PBE0@PBE run on cubic potassium zinc trifluoride, at 6 GPa finished: theoretical band gap = 7.42 eV
MACE-MPA-0 (machine-learned potential) run on Ca1 Ge2 Si2 [P3̄m1, no. 164] finished: lowest optical phonon frequency at Γ (imaginary shown as negative) = 49.31 cm^-1
DFT (PBEsol) run on zinc monoxide [Cmc2₁, no. 36] finished: V/N = 11.9 A^3/atom; vs expt.: ZnO (P63mc): volume = 11.80 Å³/atom (diffraction)
DFT (r2SCAN) run on Ag1 Al1 [P3̄m1, no. 164] finished: resistivity ρ at 300 K = 8.4 μΩ cm
EAM (force field) run on Al1 Au2 Cu1 [I4̄m2, no. 119] (remark: doubtful: it relaxed to a cell whose proportions differ from the given one's by over 8%) finished: shear modulus (VRH average) = 36.39 GPa, polycrystalline Young's modulus (Hill) = 99.88 GPa, C11 = 156.8 GPa, C12 = 115.7 GPa, C13 = 116.8 GPa, C33 = 162.8 GPa
DFT (PBEsol) run on elemental gallium [Cmce, no. 64], +0.5% uniaxial strain along [100] (remark: doubtful: the k-mesh, or the interpolation on it, may be too coarse) finished: resistivity ρ at 300 K = 13.0 μΩ cm; vs expt.: unstrained Ga (orthorhombic, Cmce): resistivity = 14 μΩ cm (298 K, at 20-25 C)
MACE-MPA-0 (machine-learned potential) run on CsCl-type YMg finished: V/N = 27.6 A^3/atom; vs expt.: volume = 27.20 Å³/atom (diffraction)
DFT (PBEsol) run on N4 Ru1 Zr3 [I4/mmm, no. 139] finished: DOS within ~0.2 eV of E_F = 0.380 states/eV per atom, shear modulus (VRH average) = 114.0 GPa, polycrystalline Young's modulus (Hill) = 300.4 GPa, C11 = 529.5 GPa, C12 = 128.8 GPa, C13 = 134.9 GPa
DFT (PBE) run on Al3 Ba3 Ge2 H3 Si1 [R3, no. 146] finished: formation enthalpy = -0.51 eV/atom
DFT (LDA) run on Li8 O3 Te1 [Pm3̄m, no. 221] finished: average electron effective mass = 0.54 m_0
DFT (PBEsol) run on B2 rhodium aluminide finished: V/N = 13.1 A^3/atom
HSE06@PBE run on Ba1 Ga1 Ge1 H1 [P3m1, no. 156] finished: theoretical band gap = 0.60 eV
PET-MAD-S 1.6 (machine-learned potential) run on AlB2-type tantalum diboride, -3% biaxial strain in the (11-20) plane, other dimensions held (remark: without LO-TO splitting) finished: highest phonon wavenumber at q = 0 (without LO–TO splitting) = 932 cm^-1
DFT (PBE) run on Ag1 O2 Rh1 [R3̄m, no. 166], on the lattice of NaRhO2 finished: theoretical E_g (direct) = 0.209 eV
DFT (PBEsol) run on zinc-blende gallium monoarsenide, +3% biaxial strain in the (001) plane finished: shear modulus (VRH average) = 40.71 GPa, polycrystalline Young's modulus (Hill) = 99.52 GPa, strain energy E_s = 13.06 meV atom⁻¹, mean biaxial stress (tension positive) = 3.012 GPa, isotropic Poisson ratio (VRH) = 0.222, polycrystalline P-wave velocity = 4.716 km/s; vs expt.: unstrained GaAs (F-43m): shear modulus = 46.6 GPa, Young's modulus = 123 GPa, longitudinal speed of sound = 5.24 km/s; unstrained GaAs (sphalerite, F-43m): Poisson's ratio = 0.29
DFT (PBEsol) run on alpha-quartz beryllium difluoride [P3₁21, no. 152] (remark: doubtful) finished: mean linear expansion coefficient α at 300 K = 30.01 ×10⁻⁶ K⁻¹, α_c at 300 K = 29.11 ×10⁻⁶ K⁻¹; vs expt.: BeF2 (amorphous): linear thermal expansion coefficient = 6.8 10⁻⁶/K (300 to 500 K, glass, below Tg); BeF2 (amorphous, vitreous): linear thermal expansion coefficient = 6.8 10⁻⁶/K (293 to 473 K)
DFT (PBEsol) run on Cu1 Li2 Sb1 [F4̄3m, no. 216] finished: a-axis length = 6.254 Å, density = 5.410 g/cm³, mean nearest-neighbour distance = 2.708 Å, shortest bond length from Cu to its first coordination sphere = 2.708 Å, longest Cu–X distance (X = first-shell neighbor) = 2.708 Å
DFT (PBEsol) run on B2 MgTl [Pm3̄m, no. 221] finished: V/N = 23.7 A^3/atom; vs expt.: volume = 23.88 Å³/atom (diffraction)
MACE-MPA-0 (machine-learned potential) run on TiNb2N3 [P-6m2] (remark: without LO-TO splitting) finished: highest phonon wavenumber at q = 0 (without LO–TO splitting) = 564 cm^-1
DFT (r2SCAN) run on Ag1 Cu2 Ni1 [I4/mmm, no. 139] finished: C33 = 185.7 GPa, C44 = 77.65 GPa, free-carrier plasma energy averaged over all directions = 5.922 eV, Drude ħω_p (ab-plane component) = 5.668 eV, c-axis Drude plasma frequency = 6.401 eV, ρ_0λ averaged over transport directions = 9.401 10⁻¹⁶ Ω m²
DFT (PBEsol) run on Al1 C2 Mo1 [P6̄m2, no. 187] finished: lowest optical phonon frequency at Γ (imaginary shown as negative) = 230.6 cm^-1, e-ph resistivity at 300 K (I ∥ ab) = 10.24 μΩ cm, c-axis resistivity due to electron-phonon scattering at 300 K = 8.969 μΩ cm, mean free path of electrons at 300 K = 15.40 nm
MACE-MPA-0 (machine-learned potential) run on Cd1 Ti2 [I4/mmm, no. 139], +1.6% biaxial strain in the (001) plane finished: lowest optical phonon frequency at Γ (imaginary shown as negative) = 110.0 cm^-1
PET-OMAD-S (machine-learned potential) run on Cd1 Hg1 Mg1 S3 [P3m1, no. 156] (remark: without LO-TO splitting) finished: highest phonon wavenumber at q = 0 (without LO–TO splitting) = 344 cm^-1
r2SCAN+D3(BJ) run on Al1 In2 P3 [I4̄m2, no. 119] finished: formation enthalpy = -0.47 eV/atom